DFT results

1. thorium silver antimonide Th₂AgSb₃ (P-4m2): PBEsol minimum eigenvalue of the electron-phonon resistivity tensor ρe-ph at 300 K 52.62 uOhm cm, resistivity anisotropy ρ_max/ρ_min 2.35, phonon-limited electrical resistivity at 77 K from the Ziman formula 14.52 uOhm cm, temperature coefficient of the phonon-limited resistivity at 300 K 0.341 % per K, τ_Drude(300 K) 6.9 fs, Drude plasma frequency ωp from PBEsol 3.31 eV
2. ThBe2Ge2 (I4/mmm): r2SCAN magnetic moment 0.00 Bohr magnetons per atom
3. ZnCN₂ (I-42d): r2SCAN+D4 cell volume per atom 12.9 Å^3/atom [measured: volume 13.16 Å³/atom (293 K, diffraction)]
4. Tl3PbBi (I4mm): PBEsol, quasi-harmonic to first order average linear thermal expansion coefficient at 300 K (PBEsol) 26.6 ppm/°C, GGA-PBEsol mean Grüneisen coefficient at 300 K 2.16, (∂P/∂T)_V at 300 K from PBEsol 3.04 MPa/K
5. cesium tantalum selenide Cs₃TaSe₄ (Pnma): r2SCAN+rVV10 mass density 4.79 g/cm^3, formation energy ΔEcp relative to the most competing phases -175 meV/atom, cohesive energy 4.09 eV atom⁻¹
6. cesium calcium lutetium fluoride CsCaLuF₆ (F-43m): r2SCAN enthalpy of formation -3.99 eV atom⁻¹
7. ilmenite-type CaPbO3 (R-3): a calculation of effective masses (r2SCAN on HSE06's structure, without spin-orbit coupling) avg. mh* 4.52 mₑ, electron density-of-states effective mass 0.39 mₑ, electron effective mass in the lightest direction 0.38 mₑ, largest principal value of the conduction-band effective mass tensor 0.44 mₑ, CB to CB+1 separation ΔE at the CBM k-point 2.61 eV, m*_DOS,h 19.49 mₑ
8. scheelite-type PbWO₄ (I4₁/a): r2SCAN pressure coefficient of the highest zone-center phonon frequency 2.36 cm⁻¹ per GPa, Gruneisen parameter of the highest-frequency Gamma-point phonon 0.19, pressure-induced shift rate of the highest-frequency Raman peak 1.70 cm⁻¹ per GPa, lowest Grüneisen coefficient of Brillouin-zone-centre vibrations with frequencies exceeding 50 cm⁻¹ -0.52, bulk modulus under hydrostatic pressure 75 GPa, maximum phonon frequency ω_max at the Gamma point (no NAC) 918 cm⁻¹ [measured: highest zone-centre phonon 906 cm⁻¹ (scheelite, 300 K, Raman scattering)]
9. calcium nickel iridium nitride Ca₂NiIrN₂ (Pmmm): r2SCAN enthalpy of formation -0.75 eV atom⁻¹
10. LaBN2 (P-6): HSE06 theoretical smallest direct gap 1.98 eV
11. intermetallic Li₂Hg₂Al (R-3m): r2SCAN enthalpy of formation -0.25 eV atom⁻¹
12. Ba₄Hf₃PoO₁₂ (I4/m), temperature: 300, carriers: holes, doping: 19: r2SCAN second-best-axis μp at 300 K computed with AMSET 58 cm2/V·s, ratio of POP to total scattering rate for holes in the pristine crystal at T = 300 K 95 %, 1/τ_POP (holes, pure crystal, 300 K) 62.6 per ps, hole mobility at p = 10¹⁹ cm⁻³ and 300 K (AMSET) 59 cm2/V·s, electrical conductivity σ computed with AMSET for 10¹⁹ cm⁻³ hole doping at 300 K 95 S/cm, figure of merit zT at 300 K and optimal hole doping, using an assumed value of κl 0.51